HSEsol predicts that zirconium disulfide (ZrS2) [P63mc] has a computed energy gap of 1.68 eV. Measurements on ZrS2 (C6, P-3m1) find a band gap of 1.68 eV (indirect). HISS gives CrTa4NbC6 [P2/m] a computed energy gap of 0.00 eV. DFT-HSE06 gives Cu2SiSe3 [Cm] (ordered, space group Cm) a computed energy gap of 0.00 eV. TASK predicts that Ba4SiGe3N8 [P-4] has a computed energy gap of 3.56 eV. optPBE-vdW gives BaNi2Ga5 [Immm] a computed energy gap of 0.00 eV. DFT-HSE06 gives La2AsPO8 [I-4] (+1% uniaxial deformation along [100]) a computed energy gap of 6.45 eV. HSE06+D3 predicts that C3H5NS2 [P-1] (at 3 GPa) has a computed energy gap of 3.61 eV. PBEsol+DMFT gives SrPd2B2 [Fddd] a computed energy gap of 0.00 eV. AM05 predicts that CaGaP2O8 [C2/m] has a computed energy gap of 0.00 eV. DFT-HSE06 gives BaMgBiF [P4/nmm] a computed energy gap of 1.52 eV. In experiments on BaMgBiF (P4/nmm), the band gap is 0.9 eV (LaOAgS-type (1111) tetragonal, powder, diffuse reflectance). DFT-r2SCAN gives Zn3HgSe4 [Pmm2] (Pmm2 order) a computed energy gap of 0.96 eV. HISS gives cubic BaTiO3 [Pm-3m] a computed energy gap of 3.99 eV. In the lab, it shows a band gap of 3.41 eV (thermal gap from high-temperature equilibrium conductivity (above 600 C), conductivity minimum vs PO2). DFT-r2SCAN predicts that Cu7Ag [P-6m2] (-1.5% (10-10) biaxial strain) has a computed energy gap of 0.00 eV. DD-r²SCANH predicts that post-perovskite magnesium metasilicate has a computed energy gap of 8.91 eV. In experiments on MgSiO3 (enstatite, Pbca), the band gap is 8.8 eV (300 K, normal-incidence specular reflectance). HSE06+D3(BJ) predicts that Te2As2Se [R-3m] has a computed energy gap of 0.78 eV. In experiments on Te2As2Se (amorphous), the optical gap is 0.83 eV (298 K, photon energy where absorption coefficient is about 8 cm-1, optical transmission). DFT-r2SCAN gives Sc2OS2 [P4/nmm] (+3.6% (001) biaxial strain) a computed energy gap of 0.37 eV.